Y2Ga3ScN6 (C2) by DFT-PBEsol → volume 11.5 Å³ per atom
Zr₆InC (R-3, #148) by PET-OMAD-S (machine-learned potential) → volume 20.3 Å³ per atom
NbNi4Al (F-43m) by r²SCAN+rVV10 → volume 12.1 Å³ per atom
rutile germanium dioxide (P4₂/mnm, #136) by DFT-PBEsol → volume 9.4 Å³ per atom [experiment: volume = 9.20 Å³/atom (diffraction)]
Mg2Y2Rh4SnSi3 (Cm) by DFT-PBEsol → volume 17.2 Å³ per atom
Zn₂HfO₄ (C2/m, #12) by DFT-PBEsol → volume 12.7 Å³ per atom
Fe₅Co₃PtNi (P4mm, #99) by EAM (force field) (remark: doubtful: it relaxed to a cell whose proportions differ from the given one's by over 8%) → volume 11.5 Å³ per atom
Ti₅Zn₂Al (I4/mmm, #139) by PET-MAD-S 1.6 (machine-learned potential) → volume 15.9 Å³ per atom